First-principles data

* In2Te3 (indium telluride), atomically thin sheet, on the lattice of Sb2Te3: DFT (LDA) (remark: doubtful) density of states within about 0.2 eV of the Fermi energy 0.423 states/eV per atom
* monoclinic Hf2TiCrN4 (hafnium titanium chromium nitride) (P2/m, monoclinic): DFT (PBEsol) density of states within about 0.2 eV of the Fermi energy 0.408 states/eV per atom, spin polarization near E_F -15.29 %, max. atomic spin moment m_s 1.453 μ_B
* NbZr2Te6 (C2/m): optB88-vdW density of states within about 0.2 eV of the Fermi energy 0.551 states/eV per atom
* L12 Pt3Ga (Pm-3m): PBEsol+SOC density of states within about 0.2 eV of the Fermi energy 0.630 states/eV per atom, avg. Fermi velocity v_F 3.227 10⁵ m/s
* Mn2PtPd (P4/mmm): revPBE (remark: not the ground state) density of states within about 0.2 eV of the Fermi energy 0.517 states/eV per atom, avg. Fermi velocity v_F 6.091 10⁵ m/s, spin polarization near E_F -36.15 %, max. atomic spin moment m_s 3.928 μ_B; vs experimental value: ordered moment = 4.093 μB (L1_0 (CuAu-I type), Pt/Pd disordered, for Mn, 296 K, neutron powder diffraction)
* monoclinic ordered Sn0.5Ge0.5Se2 (P2/m, monoclinic), -1.5% biaxial strain in the (100) plane: vdW-DF-cx (remark: doubtful) density of states within about 0.2 eV of the Fermi energy 0.163 states/eV per atom
* tetragonal intermetallic CuCoAl2 (P4/mmm, tetragonal): DFT (PBEsol) density of states within about 0.2 eV of the Fermi energy 0.477 states/eV per atom, avg. Fermi velocity v_F 4.418 10⁵ m/s
* PtCu (Pm-3m): DFT (PBE) density of states within about 0.2 eV of the Fermi energy 1.037 states/eV per atom, avg. Fermi velocity v_F 3.099 10⁵ m/s, energy per atom referenced to the Cmmm structure -0.77 meV per atom
* tetragonal SbTiO3 (P4mm, tetragonal): rSCAN density of states within about 0.2 eV of the Fermi energy 0.217 states/eV per atom, spin polarization near E_F 78.68 %, max. atomic spin moment m_s 0.735 μ_B
* monoclinic intermetallic Fe3CoNi2 (C2/m, monoclinic), -1% uniaxial strain along [001]: DFT (PBE) density of states within about 0.2 eV of the Fermi energy 0.872 states/eV per atom, spin polarization near E_F -59.20 %, max. atomic spin moment m_s 2.630 μ_B, strain-induced change in total energy 0.837 meV per atom, uniaxial normal stress (compression negative) -2.434 GPa
* hexagonal MnVC2 (manganese vanadium carbide) (P-6m2, hexagonal), -2% uniaxial strain along [0001]: DFT (PBEsol) density of states within about 0.2 eV of the Fermi energy 0.414 states/eV per atom, avg. Fermi velocity v_F 2.359 10⁵ m/s, strain-induced change in total energy 7.385 meV per atom, uniaxial normal stress (compression negative) -14.09 GPa
* trigonal SnReS4 (tin rhenium sulfide) (P3m1, trigonal): r2SCAN+rVV10 density of states within about 0.2 eV of the Fermi energy 0.399 states/eV per atom, spin polarization near E_F 62.51 %, max. atomic spin moment m_s 0.894 μ_B
* beta-CoAl, on the lattice of CoFe: DFT (r2SCAN) density of states within about 0.2 eV of the Fermi energy 0.389 states/eV per atom, avg. Fermi velocity v_F 3.376 10⁵ m/s, modulus of rigidity (Hill average) 109.5 GPa, VRH Young's modulus 273.4 GPa, c11 267.4 GPa, c12 138.0 GPa; vs experimental value: unstrained CoAl (Pm-3m): Young's modulus = 300 GPa
* monoclinic TiPtTe4 (titanium platinum telluride) (P2/m, monoclinic): PBE+D3(BJ) density of states within about 0.2 eV of the Fermi energy 0.585 states/eV per atom, spin polarization near E_F 19.98 %, max. atomic spin moment m_s 0.188 μ_B
* TaNb2P3 (P-3m1): DFT (r2SCAN) density of states within about 0.2 eV of the Fermi energy 0.694 states/eV per atom
* rhombohedral CdPbO3 (cadmium lead oxide) (R32, rhombohedral): MS2 (remark: doubtful) density of states within about 0.2 eV of the Fermi energy 0.046 states/eV per atom
* delta′-NbN, +3% uniaxial strain along [0001]: DFT (PBE) density of states within about 0.2 eV of the Fermi energy 0.192 states/eV per atom, avg. Fermi velocity v_F 4.130 10⁵ m/s, strain-induced change in total energy 15.93 meV per atom, uniaxial normal stress (compression negative) 15.85 GPa
* trigonal AuScAsCl (P3m1, trigonal): rev-vdW-DF2 density of states within about 0.2 eV of the Fermi energy 0.827 states/eV per atom
* hexagonal intermetallic Pd3Sn (P-6m2, hexagonal), +2.4% biaxial strain in the (0001) plane, other dimensions held: revTPSS (remark: doubtful) density of states within about 0.2 eV of the Fermi energy 0.705 states/eV per atom
* orthorhombic intermetallic Ta3Mo2 (Fmmm, orthorhombic), on the lattice of W3Mo2: TPSS density of states within about 0.2 eV of the Fermi energy 0.729 states/eV per atom
* VSe2 (vanadium selenide), atomically thin sheet, -1.5% uniaxial strain along a shortest lattice vector: DFT (PBE) density of states within about 0.2 eV of the Fermi energy 0.483 states/eV per atom, spin polarization near E_F -11.47 %, max. atomic spin moment m_s 0.694 μ_B, strain-induced change in total energy 1.832 meV per atom, uniaxial stress (tension positive) -1.010 N/m
* MoAg (Cmmm): AM05 density of states within about 0.2 eV of the Fermi energy 0.669 states/eV per atom, avg. Fermi velocity v_F 5.640 10⁵ m/s
* tetragonal intermetallic AgCuAl (I4mm, tetragonal): DFT (r2SCAN) density of states within about 0.2 eV of the Fermi energy 0.215 states/eV per atom, avg. Fermi velocity v_F 11.52 10⁵ m/s
* orthorhombic intermetallic NbMo (Cmmm, orthorhombic): PW91 density of states within about 0.2 eV of the Fermi energy 0.638 states/eV per atom, avg. Fermi velocity v_F 7.563 10⁵ m/s, energy per atom referenced to the R-3m structure -328.5 meV per atom